CsCl-type TlCl: calculated and measured properties

Electronic dielectric constant
- calculated, r2SCAN+rVV10 shifted to the HSE06 gap: 5.24
- calculated, RPBE: 4.39
- calculated, DFT (LDA): 6.35
- calculated, r2SCAN0: 4.57
- calculated, DFT-r2SCAN: 5.11
- calculated, r2SCAN+rVV10 with independent particles and r2SCAN+rVV10's gap, on the r2SCAN+rVV10 structure: 5.48
- calculated, DFT-HSE06: 4.61
- calculated, r2SCAN, on the r2SCAN+rVV10 structure: 5.11
- calculated, r2SCAN+rVV10 with independent particles and HSE06's gap, on the r2SCAN+rVV10 structure: 5.23
- calculated, DFT-PBE: 5.018
- calculated, DFT-PBEsol: 5.84
- calculated, revPBE: 4.56
- calculated, PBE0: 4.57
- calculated, r2SCAN+rVV10: 5.17
- experiment: 5.1 (CsCl type, infrared reflectivity oscillator fit)
- experiment: 5
- experiment: 4.76 (293 K)